First-principles data

At the PET-OMAD-S (machine-learned potential) level, Mo2W [Fmmm] (in the unit cell of NbMo2) (remark: without LO-TO splitting) shows a highest zone-center phonon of 219 cm-1.
At the SevenNet-l3i5 (machine-learned potential) level, Ba2Sc2P2C [I4/mmm] (remark: doubtful: it relaxed to a cell whose proportions differ from the given one's by over 8%; without LO-TO splitting) shows a highest zone-center phonon of 529 cm-1.
According to DFT-PBEsol, Na2CsSbO4 [I-42m] (remark: without LO-TO splitting) has a highest zone-center phonon of 694 cm-1.
According to CHGNet 0.3.0 (machine-learned potential), Hg4MgS4Se [R3m] (biaxially strained by -0.8% in the (0001) plane) (remark: without LO-TO splitting) has a highest zone-center phonon of 318 cm-1.
According to PET-OMat-S (machine-learned potential), Ga2AuLa3 [P4/mmm] (biaxially strained by -2.25% in the (001) plane) (remark: without LO-TO splitting) has a highest zone-center phonon of 131 cm-1.
At the PET-OMAD-S (machine-learned potential) level, ordered ZnTe0.75Se0.25 [Amm2] (remark: without LO-TO splitting) shows a highest zone-center phonon of 207 cm-1.
At the DFT (LDA) level, B1 sodium fluoride (remark: without LO-TO splitting) shows a highest zone-center phonon of 281 cm-1. Experimentally, NaF (Fm-3m) has a highest zone-centre phonon of 250.5 cm⁻¹.
According to PET-MAD-S 1.6 (machine-learned potential), β-hafnium molybdate [C2/c] (biaxially strained by -1% in the (001) plane) (remark: without LO-TO splitting) has a highest zone-center phonon of 980 cm-1.